First-principles data

Crystal; Space group; Case; Method; Result; measured
tetragonal silver aluminum selenide (AgAl5Se8); P-42m; -; r2SCAN+rVV10; "highest phonon frequency ω_max 430 cm⁻¹; frequency of the highest longitudinal optical (LO) mode at the Γ point 430 cm⁻¹; arithmetic mean of the phonon frequencies 201 cm⁻¹; θD (from mean phonon frequency) 385 K; width of the largest phonon bandgap 67 cm⁻¹; zero-point energy 37.3 meV per atom"; -
tetrataenite (FeNi); -; at T = 600 K; r²SCAN; "median MFP of heat-carrying phonons 9.3 nm; median phonon group velocity (heat-carrying modes) 2.8 km/s; median phonon lifetime (heat-carrying modes) 3.0 ps"; -
monoclinic barium calcium phosphide (Ba2CaP2); P21/c; at T = 600 K; r2SCAN+rVV10; "lattice thermal conductivity along the a axis 0.56 W m-1 K-1; lattice thermal conductivity κl in the b direction 0.66 W m-1 K-1; lattice thermal conductivity along the c axis 0.64 W m-1 K-1"; -
pyrite-type NiP2; -; -; r²SCAN; heat of formation -0.43 eV/atom; NiP2 (C2/c): formation enthalpy -129 kJ/mol (powder, thermochemical tables)